Simulation summary

We ran DFT-PBE on the (010) surface plane of orthorhombic titanium monosilicide (TiSi) [Cmmm, orthorhombic] (film 18.8 angstroms in thickness) and found that its nearest-neighbor distance averaged over all atoms is 2.641 angstrom, its extent of the slab's atomic coordinates along the surface normal is 16.86 angstrom and its separation of the closest pair of atoms is 2.641 angstrom.

We ran DFT-PBEsol on alpha-Ti [P63/mmc] and found that its near-Fermi-level density of states (DOS, window half-width ≈ 0.2 eV) is 1.065 states/eV per atom and its mean Fermi velocity ⟨v_F⟩ is 2.757 10⁵ m/s.

When orthorhombic NbScSi₂(100) [Pmn2₁, orthorhombic] (film 3.7 angstroms in thickness) is calculated with DFT-HSE06 (remark: doubtful: the step to a band edge, which was taken from another method's bands, may not hold here), the E_vac − E_CBM is 3.94 eV.

We ran DFT-PBEsol on F_O in tetragonal AuORb [I4/mmm, tetragonal] (doped with 8.33% fluorine) and found that its unit cell dimension a is 9.937 angstrom, its lattice parameter c is 5.778 angstrom, its doped-site bond distance d_avg, averaged over the 2 nearest neighbours is 2.595 angstrom and its ΔV_atom/V_atom is 0.918 %.

When the (010) surface plane of monoclinic GST (Ge₂Sb₂Te₅) [Cm, monoclinic] (film 6.0 angstroms in thickness) is calculated with DFT (LDA) (remark: doubtful: it includes the strain energy of another functional's geometry), the surface energy γ is 0.23 J m⁻².

We ran MACE-MPA-0+D3(BJ) (machine-learned potential) on the (101̄0) surface plane of rhombohedral cesium dichloroiodide (CsICl₂) [R3̄m, rhombohedral] (film 7.2 angstroms in thickness) and found that its surface energy γ is 0.20 J m⁻².

We ran DFT-PBEsol on P_S in a sheet of CNb₂S₂ (doped with 12.5% phosphorus) and found that its near-Fermi-level density of states (DOS, window half-width ≈ 0.4 eV) is 0.282 states/eV per atom.

We ran DFT-PBE on cubic ordered Si₀.₆₂₅Ge₀.₃₇₅ [P4̄3m, cubic] and found that its ω_max(Γ) of the simulation cell is 455.8 cm^-1.

When Br_Te in trigonal BeCdSeTe [P3m1, trigonal] (1-in-9 replacement) is calculated with SevenNet-0 (machine-learned potential), the substitution energy is -0.34 eV.

We ran rev-vdW-DF2 on a sheet of orthorhombic ordered SnS₀.₅Se₀.₅ [Pmc2₁, orthorhombic] (1L nanosheet) and found that its valence band maximum below the vacuum level is 4.63 eV.

We ran DFT-HSE06 on the (001) surface of FeSi-type RuSi [P213] (11.8 Å film) and found that its calculated E_gap is 0.00 eV. In experiments on bulk RuSi (P213), the band gap is 0.26 eV (electrical transport).

When Mg substituting for In in Y2ScInN4 [C2/m] (1 in 4) is calculated with DFT-PBEsol, the substitution energy is -0.74 eV.

When neutral Oᵢ in orthorhombic CdZn₁₁ [Pmm2, orthorhombic] (24-atom cell, Zn-rich growth conditions) is calculated with MACE-MPA-0 (machine-learned potential), the defect formation enthalpy ΔH_f is -2.11 eV.

When the (11-20) surface of Ga2AlAs3 [P3m1] (10.2 Å film) is calculated with DFT-PBE, the nearest-neighbor distance averaged over all atoms is 2.474 angstrom, the extent of the slab's atomic coordinates along the surface normal is 8.635 angstrom and the separation of the closest pair of atoms is 2.445 angstrom.

We ran MACE-MPA-0 (machine-learned potential) on Sr2HfZrO6 [P4/mbm] and found that its volume per atom is 14.2 A^3/atom.

We ran DFT-PBE on the (001) surface of pyrite-type NiAs2 [Pa-3] (5.8 Å film) and found that its surface energy γ is 0.64 J m⁻².